DFT results

With r²SCAN+rVV10, we obtain for BaLa2In2S7 (Pbam) an E_form of -1.85 eV/atom. Calculations on Zn2MoO4(TeO3) (P21) with r²SCAN+rVV10 yield an a-axis lattice constant of 5.152 Å, a unit cell dimension b of 8.244 Å, a cell length c of 7.200 Å and a lattice parameter β of 98.71 degrees. With PBE0, we obtain for Na3Li(SO4)2·6H2O (R3c) a calculated band gap of 7.78 eV. Calculations on monoclinic Pb2RbCl5 (P21/c) with revPBE+D3 yield an a-axis lattice constant of 9.048 Å, a unit cell dimension b of 7.988 Å, a cell length c of 12.596 Å and a lattice parameter β of 90.17 degrees. With revPBE, we obtain for cubic Bi2Rb (Fd-3m) an E_form of -0.27 eV/atom. Calculations on UAl3 (Pm-3m) with r²SCANh yield a spin moment at the U site of 2.41 μ_B. With PBEsol, we obtain for BaCu2GeS4 (P3121) a V/N of 21.0 Å3/atom. As measured, BaCu2GeS4 (P31) has a volume of 21.65 Å³/atom (diffraction). Calculations on monoclinic GdK3F6 (P21/c) with rVV10 (remark: without LO-TO splitting) yield a highest phonon wavenumber at q = 0 (without LO–TO splitting) of 449 1/cm. With r²SCAN-L, we obtain for monoclinic GaBa2Se4 (P21/c) a V/N of 30.9 Å3/atom. Calculations on rock-salt BaO (Fm-3m) with SCAN (remark: without LO-TO splitting) yield a highest phonon wavenumber at q = 0 (without LO–TO splitting) of 102 1/cm. When BaO (Fm-3m) is measured, the highest zone-centre phonon is 146 cm⁻¹ (infrared TO mode). With r2SCAN, we obtain for marcasite-type FeSe2 (Pnnm) an E_form of -0.30 eV/atom. In experiments on it, the formation enthalpy is -108.7 kJ/mol (powder, 298.15 K, assessed thermochemical data). With vdW-DF-cx, we obtain for γ′-Ni3Al (Pm-3m) an incompressibility of 199 GPa. Measurements on Ni3Al (Pm-3m) find a bulk modulus of 173.9 GPa (single crystal). Calculations on Zn2P2S6 (C2/m) with r²SCANh yield a V/N of 20.8 Å3/atom. With B3LYP, we obtain for dhcp La a spin moment at the La site of 0.00 μ_B. Calculations on diaspore (AlO2H) (Pnma) with optB88-vdW yield a calculated band gap of 5.73 eV. With r²SCAN+rVV10, we obtain for zabuyelite (Li2CO3) (C2/c) an E_form of -2.05 eV/atom. As measured, Li2CO3 (C2/c) has a formation enthalpy of -1200 kJ/mol (thermochemical compilation).